First-principles data

formula; space group; system; theory; remark; result; measured
BiInS₃; #62; -; r2SCAN+rVV10; -; formation energy -0.6 eV atom⁻¹; -
Sc₂(SeO₃)(SeO₄)(TeO₃); #14; -; r2SCAN; -; average volume per atom 15 Å^3/atom; volume = 14.64 Å³/atom (298 K, diffraction)
Ba₂MgGa₃Al₄; #115; (001) slab, top layer Al, then MgGa; r2SCAN; -; electron work function 4.1 eV; -
Y₃Ir₂PdIn₂Sn; #38; (010) slab, top layer half a layer of In, then Ir; r2SCAN; -; electron work function 3.8 eV; -
Rb2PdC2; P-3m1; (10-10) surface, ending in Rb over PdC2, from the bulk band edges; HSE06; -; EA 0.2 eV; -
ZnTaO₃F; #2; oxygen-on-fluorine antisite (OF); HSE06; -; "(0/+1) defect level above the top of the valence band 0.28 eV; (0/+1) defect level below the bottom of the conduction band 5.70 eV; (-1/0) defect level above the top of the valence band 1.66 eV; (-1/0) defect level below the bottom of the conduction band 4.32 eV"; -
V(CO3)2; P-1; -; r2SCAN+U+rVV10; -; "exfoliation energy (E_exf) 20.7 meV/Å²; energy cost per atom of exfoliating a layer 43 meV atom⁻¹; ionization potential of the 2D sheet 7.34 eV; χ (monolayer) 6.15 eV"; -
ordered ZnTe₀.₁₂₅Se₀.₈₇₅; #216; neutral selenium vacancy (VSe), 24g (0.5, 0.25, 0.25), selenium-rich growth; r2SCAN; -; "formation energy of the unrelaxed defect 4.55 eV; total moment difference (final − initial) 0.0 μB"; -
Y₃O₄Br; #63; oxygen interstitial (Oᵢ); HSE06; -; "(-2/0) defect level above the top of the valence band 2.87 eV; (-2/0) defect level below the bottom of the conduction band 2.90 eV"; -
SrY₂S₄; #63; hydrogen in an interstitial position (Hᵢ); r2SCAN+rVV10 with HSE06 band edges; further charges may be stable; "(-1/+1) defect level above the top of the valence band 2.17 eV; (-1/+1) defect level below the bottom of the conduction band 0.07 eV"; -
BaUO₄; #57; (010) slab, top layer 2 O, then O, from the bulk band edges; HSE06; -; EA 2.4 eV; -
monoclinic HfO₂; -; defect pair of sulfur replacing oxygen and nitrogen in an interstitial position (S_O–Nᵢ); r2SCAN; "S_O–N_i(+6) may not be converged; S_O–N_i can rearrange into a lower defect; a level of S_O–N_i may be missing"; metastable (+6/+7) defect level above the top of the valence band -0.39 eV; -
Ti₂Ru₃As₂; #160; silicon replacing arsenic (SiAs), site 3a: 0 0 0.25; HSE06; -; "(-1/0) defect level above the top of the valence band 0.00 eV; (-1/0) defect level below the bottom of the conduction band 0.89 eV"; -
MgMo3S4; P-1; O on S's site, site 2i at 0.4 0.21 0.14, in the growth that favours it most; r2SCAN with HSE06 band edges; -; "E_form at the VBM (q = 0) 1.20 eV; E_form at the VBM (q = -1) 3.25 eV; E_form at the VBM (q = -2) 5.56 eV"; -
1:2 ordered perovskite Ba₃MgTa₂O₉; -; oxygen vacancy (VO), lattice site 6i, frac. coords [0.17, 0.83, 0.68]; r2SCAN with HSE06 band edges; further charges may be stable; "zero-phonon energy for hole capture at a centre of charge +1 3.41 eV; Franck–Condon relaxation energy on hole trapping by the +1 charge state 1.15 eV; average phonon energy for hole capture in charge state +1 57 meV; lower limit of the Huang-Rhys parameter for hole capture at q = +1 20.3; classical barrier ΔE_b for non-radiative hole capture in the +1 charge state 1.10 eV; luminescence peak if a centre of charge +1 captures a hole radiatively 2.26 eV"; -
TmIr2; Fd-3m; (100) surface, ending in Tm over 2 Ir and, on the other side, ending in 2 Ir over Tm; r2SCAN; -; "average surface energy 2.29 J m⁻²; mean tensile surface stress averaged over in-plane directions 2.5 N/m"; -
Sr₂V₂O₇; #12; fluorine replacing oxygen (F_O), lattice site 4i, frac. coords [0.37, 0, 0.71]; r2SCAN with HSE06 band edges; -; "no. of unpaired electrons for defect charge +1 0.00; no. of unpaired electrons for defect charge 0 1"; -
LaV₂O₆(IO₃); #57; zirconium replacing lanthanum (Zr_La); r2SCAN with HSE06 band edges; -; "(0/+1) defect level above the top of the valence band 2.89 eV; (0/+1) defect level below the bottom of the conduction band 1.06 eV"; -
Mn₃Cr(PO₄)₆; #146; -; r2SCAN; -; μ_Cr 0.31 μB; -
C₆H₃Cl₂OTl; #14; oxygen vacancy (VO), in equilibrium with the host's decomposition products; r2SCAN+rVV10 with HSE06 band edges; -; defect formation enthalpy with the Fermi energy at midgap 1.24 eV; -
stibnite-type Bi₂S₃; -; nitrogen replacing sulfur (NS), direct coordinates 0.21 0.25 0.31, Wyckoff symbol 4c; r2SCAN+rVV10 with HSE06 band edges; -; "(+2/+3) defect level above the top of the valence band 0.75 eV; (+2/+3) defect level below the bottom of the conduction band 1.24 eV; (+1/+2) defect level above the top of the valence band 0.78 eV; (+1/+2) defect level below the bottom of the conduction band 1.21 eV; (-1/+1) defect level above the top of the valence band 0.84 eV; (-1/+1) defect level below the bottom of the conduction band 1.15 eV"; -
Li₃NbO₄; #217; niobium-on-lithium antisite (NbLi); HSE06; -; "(0/+1) defect level above the top of the valence band 4.30 eV; (0/+1) defect level below the bottom of the conduction band 1.34 eV; (-1/0) defect level above the top of the valence band 4.45 eV; (-1/0) defect level below the bottom of the conduction band 1.20 eV; (-2/-1) defect level above the top of the valence band 4.77 eV; (-2/-1) defect level below the bottom of the conduction band 0.87 eV"; -
C₁₂H₁₄O₁₆Zn₃; #2; (100) slab, top layer ZnO, then H, from the bulk band edges; HSE06; -; EA 1.4 eV; -
pyrochlore Y₂Ru₂O₇; -; (110) slab, top layer half a layer of O, then half a layer of YRu, half a layer of O and YRuO₃, from the bulk band edges; r2SCAN; -; ionisation energy 4.3 eV; -
LaMgPd; #189; (0001) slab, top layer Mg₃Pd₂, then La₃Pd and, on the other side, top layer La₃Pd, then Mg₃Pd₂; r2SCAN; -; "average surface energy 1.03 J m⁻²; mean tensile surface stress averaged over in-plane directions 1.1 N/m"; -
Ag₂CdSnSe₃S; #8; sulfur vacancy (VS), at the allowed chemical potentials that minimize its formation energy; r2SCAN+rVV10 with HSE06 band edges; further charges may be stable; "E_form at the VBM (q = +2) 1.45 eV; E_form at the VBM (q = +1) 1.95 eV; E_form at the VBM (q = 0) 1.69 eV"; -
rutile GeO2; P42/mnm; Si on Ge's site next to a vacancy of Ge; HSE06; Si_Ge–v_Ge can rearrange into a lower defect; "metastable (-2/-1) defect level above the top of the valence band 1.51 eV; metastable (-2/-1) defect level below the bottom of the conduction band 2.23 eV"; -
Sc2CrF8; C2/m; (010) surface, ending in 2 F over Sc2CrF4; r2SCAN+U; -; change in distance of the outermost F atoms from the slab midplane on relaxation 0.02 angstrom; -
CsTbS₂; #166; (10-14) slab, top layer S, then CsTb, from the bulk band edges; HSE06; 4f levels left out; EA 2.0 eV; -
Sr₂Pt₂Cd; #71; (001) slab, top layer Sr, then Pt₂Cd; r2SCAN; -; surface formation energy 0.7 J m⁻²; -
BeSiP2; I-42d; Al on Si's site, in the growth that favours it most; r2SCAN with HSE06 band edges; -; "E_form at the VBM (q = 0) 1.24 eV; E_form at the VBM (q = -1) 1.33 eV"; -
BaCaZnP₂; #36; potassium replacing barium (KBa); HSE06; -; "(-1/0) defect level above the top of the valence band 0.03 eV; (-1/0) defect level below the bottom of the conduction band 1.17 eV"; -